1. CaSiN2 (space group I-42d, No. 122): DD-r2SCANH calculated widest gap near the Fermi level 6.214 eV, calculated gap between filled and empty levels 6.214 eV; vs measured: CaSiN2 (orthorhombic, Pbca): optical gap = 4.16 eV (powder, diffuse reflection spectrum)
2. MgCd2HgTe4 (space group Pm, No. 6), S atom occupying a Te lattice site (S_Te) (next to 1 Cd, 2 Hg and 1 Mg), 1-in-16 replacement: DD-r2SCANH calculated widest gap near the Fermi level 1.387 eV, calculated gap between filled and empty levels 1.387 eV
3. Na3MoO3F3 (space group R3, No. 146), neutral He interstitial defect (He_i), supercell of 30 atoms: HSE06 calculated widest gap near the Fermi level 5.652 eV, calculated gap between filled and empty levels 5.652 eV
4. In8PAs7 (space group Pm, No. 6), neutral P-on-As antisite (P_As) (site 2 of 7), supercell of 32 atoms: B1WC calculated widest gap near the Fermi level 0.212 eV, calculated gap between filled and empty levels 0.212 eV
5. Y2ScGaN4 (space group C2/m, No. 12): DD-r2SCANH calculated widest gap near the Fermi level 1.708 eV, calculated gap between filled and empty levels 1.708 eV
6. β-Ge3N4, Sc atom occupying a Ge lattice site (Sc_Ge), 1-in-12 replacement: HSE06 calculated widest gap near the Fermi level 2.393 eV, calculated gap between filled and empty levels 0.000 eV, net spin moment of the cell 1 μB, largest spin moment on one atom 0.275 μB
7. InGaN2 (space group Cc, No. 9), neutral vacant N site (Va_N) (site 2 of 4), supercell of 32 atoms: N12 calculated widest gap near the Fermi level 1.485 eV, calculated gap between filled and empty levels 0.000 eV; vs measured: In0.5Ga0.5N (alloy, wurtzite, P63mc): band gap = 1.75 eV (film, 295 K, optical absorption)
8. BaScTe3 (space group P-1, No. 2), Y atom occupying a Sc lattice site (Y_Sc), 1-in-6 replacement: HSE06 (remark: doubtful: it relaxed to a cell whose proportions differ from the given one's by over 8%) calculated widest gap near the Fermi level 1.930 eV, calculated gap between filled and empty levels 1.930 eV